Simulation summary

HSE gives Lu3AlC [Pm-3m] (using the Y3AlC cell parameters) a lowest optical phonon frequency at Γ (imaginary shown as negative) of 83.69 1/cm.

PET-MAD-S 1.6 (machine-learned potential) gives ordered Hg0.75Zn0.25S0.5Te0.5 [Pmm2] a B0 of 49 GPa.

HSE06+BSE gives SnTiF6 [Fm-3m] (using the SnHfF6 cell parameters) an exciton binding energy (lowest direct state) of 1.875 eV and a refractive index at 589 nm including excitonic effects of 1.773.

rev-vdW-DF2 predicts that 1T-tantalum diselenide (ε_[1-100] = +2%, uniaxial) (remark: without LO-TO splitting) has a highest-frequency Γ mode without LO–TO splitting of 256 1/cm.

rVV10 gives Bi2STeCl2 [P3m1] a B0 of 27 GPa.

PET-MAD-S 1.6 (machine-learned potential) gives Ca4Ag3AuP4 [Imm2] an isotropic shear modulus μ (Hill approximation) of 36.76 GPa, an E_Hill of 92.89 GPa, a highest Γ-point phonon frequency of the simulation cell of 307.2 1/cm, a formation energy referenced to the P63/mmc phases of CaAuP and CaAgP of 2.634 meV/atom, a polycrystalline Poisson's ratio ν (Hill average) of 0.264 and a vL (polycrystal) of 4.629 km/s.

HSE gives magnesium oxide [R3m] an atomic volume of 12 Å3/atom. In experiments on MgO (Fm-3m), the volume is 9.34 Å³/atom (diffraction).

MACE-MPA-0 (machine-learned potential) predicts that ordered Ba2LaAl0.5In0.5O [I4/mmm] has a B0 of 38 GPa.

rigid-ion Morse (force field) predicts that BaSr2NiSi2O8 [P-3m1] has a lowest optical phonon frequency at Γ (imaginary shown as negative) of 40.69 1/cm.

GGA-PBEsol predicts that PdAs2 [C2/c] has an isotropic shear modulus μ (Hill approximation) of 43.13 GPa, an E_Hill of 111.5 GPa, a polycrystalline Poisson's ratio ν (Hill average) of 0.293, a vL (polycrystal) of 4.478 km/s and a vt (polycrystal) of 2.424 km/s.

vdW-DF3-opt2 gives ordered GaP0.25As0.25Sb0.5 [Pmm2] (remark: without LO-TO splitting) a highest-frequency Γ mode without LO–TO splitting of 314 1/cm.

GGA-PBEsol gives Ga2Al4N3As3 [Pmm2] an atomic volume of 16 Å3/atom.

PET-OMAD-S (machine-learned potential) predicts that Sc3GeS2 [P-3m1] has an isotropic shear modulus μ (Hill approximation) of 50.99 GPa, an E_Hill of 129.7 GPa, an elastic constant C11 of 151.5 GPa, an elastic constant C12 of 52.77 GPa, an elastic constant C13 of 73.00 GPa and an elastic constant C33 of 153.6 GPa.

DFT-LDA predicts that BaPt4Mg [F-43m] has an electronic density of states near the Fermi level (within about 0.2 eV) of 0.784 states/eV per atom.

WC gives Ti3Ir2Pd [P4/mmm] an electronic density of states near the Fermi level (within about 0.2 eV) of 1.129 states/eV per atom.

r²SCAN predicts that MgCd3S2Se2 [R-3m] has a computed band-gap energy of 0.5 eV.

r²SCAN gives In3GaAlP5 [R3m] a conduction-band effective mass of 0.13 mₑ.

DFT-LDA predicts that SrYAu2Ga2 [P-3m1] has an electronic density of states near the Fermi level (within about 0.2 eV) of 0.483 states/eV per atom.

r²SCAN predicts that BaLaZn2Sn2 [P-3m1] has an electronic density of states near the Fermi level (within about 0.2 eV) of 0.425 states/eV per atom, an orientationally averaged unscreened plasma frequency of 2.213 eV, an ab-plane unscreened plasma frequency of 2.698 eV, a ρ × λ (directional average) of 34.58 10⁻¹⁶ Ω m² and a ρλ figure of merit for basal-plane transport of 23.30 10⁻¹⁶ Ω m².

DFT-LDA gives CaAu2GeS4 [I222] (remark: doubtful: it relaxed to a cell whose proportions differ from the given one's by over 8%) an atomic volume of 21 Å3/atom.

HSE predicts that ordered Sc2Si0.5Ge0.5S [I-4m2] has an electronic density of states near the Fermi level (within about 0.2 eV) of 0.123 states/eV per atom.

PET-OMat-S (machine-learned potential) predicts that KAuC2 [P42/mmc] (-2.4% biaxial strain parallel to (001)) has a total energy per atom referenced to zero strain of 19.53 meV/atom and an average in-plane stress (tensile positive) of -5.223 GPa.

r²SCAN predicts that Dy4Ni4BiSb3 [P-43m] has a ΔHf of -0.8 eV per atom.

r²SCAN gives MgHg3S4 [P3m1] (+4.5% shear strain between [1-100] and [0001]) (remark: without LO-TO splitting) a highest-frequency Γ mode without LO–TO splitting of 346 1/cm.

r²SCAN gives AgCuZn2 [I-4m2] an atomic volume of 14 Å3/atom.

evGW0@PBEsol predicts that rubidium aluminate [I-42d] has a computed lowest direct bandgap of 6.541 eV.

r2SCAN+D3(BJ) gives Zr3PtSe8 [P-3m1] a lowest optical phonon frequency at Γ (imaginary shown as negative) of 17.55 1/cm.

WC gives ordered Sr0.5Ca0.5ScSbO [Pmm2] an atomic volume of 24 Å3/atom.

HSE gives Zr2PdSi2 [Immm] a ΔHf of -1.1 eV per atom.

GGA-PBEsol predicts that Ru2IrSi3 [P4/mmm] has a computed band-gap energy of 0.0 eV.

PET-MAD-S 1.6 (machine-learned potential) predicts that Nb4Co3Ir [I4/mmm] (-4.5% [110] uniaxial strain, lateral dimensions fixed) has a lowest optical phonon frequency at Γ (imaginary shown as negative) of 47.58 1/cm.

Hartree-Fock gives PdSiS3 [C2/m] (ε_[010] = -2.25%, uniaxial) a computed lowest direct bandgap of 9.933 eV.